{"formula": "Pd₃Zr₂Mg", "sg": "No. 123", "xc": "HSE", "formation energy from the elements [eV/atom]": -0.75}
{"formula": "LaY3Ag2", "sg": "P4/mmm", "xc": "MACE-MPA-0 (machine-learned potential)", "formation energy from the elements [eV/atom]": -0.21}
{"formula": "PtPd3", "sg": "P-6m2", "xc": "r²SCAN", "formation energy from the elements [eV/atom]": 0.00}
{"formula": "MgAu2Sn", "sg": "Fm-3m", "xc": "mBEEF", "formation energy from the elements [eV/atom]": -0.40}
{"formula": "Zn3Y6Al2In", "sg": "Immm", "xc": "PET-OMat-S (machine-learned potential)", "formation energy from the elements [eV/atom]": -0.43}
{"formula": "CuAl4", "sg": "R-3m", "xc": "PET-OMat-S (machine-learned potential)", "formation energy from the elements [eV/atom]": -0.05}
{"formula": "VW₄HfN₆", "sg": "No. 156", "xc": "GGA-PBEsol", "remark": "not the ground state; doubtful", "formation energy from the elements [eV/atom]": -0.47}
{"formula": "TiMg₄SiO₈", "sg": "No. 216", "xc": "r²SCAN", "formation energy from the elements [eV/atom]": -3.13}
{"formula": "Pb₄Fe₂RuIrSr₂", "sg": "No. 21", "xc": "PET-OMat-S (machine-learned potential)", "formation energy from the elements [eV/atom]": 0.16}
{"formula": "AlNiMoW", "sg": "No. 216", "xc": "HSE", "remark": "doubtful: a missing or small moment may come from starting with too little spin, or none", "formation energy from the elements [eV/atom]": 0.02}
{"formula": "Al₄In₃As₇", "sg": "No. 160", "xc": "PET-OMat-S (machine-learned potential)", "formation energy from the elements [eV/atom]": -0.35}
{"formula": "Cu3AuF8", "sg": "C2/m", "xc": "r2SCAN+rVV10", "remark": "not the ground state", "formation energy from the elements [eV/atom]": -1.59}
{"formula": "CsKGaCl5", "sg": "Imm2", "xc": "BLYP", "formation energy from the elements [eV/atom]": -1.62}
{"formula": "Ag₂MgGeSe₄", "sg": "No. 121", "xc": "HSE", "formation energy from the elements [eV/atom]": -0.56}
{"formula": "WNb₂Ta₃", "sg": "No. 65", "xc": "optB88-vdW", "remark": "doubtful: it includes the strain energy of another functional's geometry", "formation energy from the elements [eV/atom]": -0.03}
{"formula": "MgLa3Y2", "sg": "P4/mmm", "xc": "DFT-LDA", "formation energy from the elements [eV/atom]": -0.02}
{"formula": "Rb2NbSeBr3Cl2", "sg": "Fmm2", "xc": "HSE", "formation energy from the elements [eV/atom]": -1.52}
{"formula": "InPt₃", "sg": "No. 65", "xc": "GGA-PBEsol", "formation energy from the elements [eV/atom]": -0.29}
{"formula": "Ti4N3", "sg": "Cmmm", "xc": "MACE-MPA-0 (machine-learned potential)", "formation energy from the elements [eV/atom]": -1.62}
{"formula": "Zn₄MgSSe₄", "sg": "No. 160", "xc": "DFT-LDA", "formation energy from the elements [eV/atom]": -0.81}
{"formula": "InRh2NiC", "sg": "P4/mmm", "xc": "SCAN+rVV10", "formation energy from the elements [eV/atom]": -0.12}
{"formula": "Al₃GaAs₂Sb₂", "sg": "No. 8", "xc": "LAK", "remark": "doubtful: it includes the strain energy of another functional's geometry", "formation energy from the elements [eV/atom]": -0.36}
{"formula": "TlLi₂NaI₄", "sg": "No. 65", "xc": "GGA-PBEsol", "formation energy from the elements [eV/atom]": -1.16}
{"formula": "MgMoO₄ (magnesium molybdate)", "sg": "No. 63", "xc": "vdW-DF-cx", "formation energy from the elements [eV/atom]": -2.45, "experiment": "MgMoO4 (C2/m): formation enthalpy -1400 kJ/mol (298 K, Kubaschewski's thermochemical tables)"}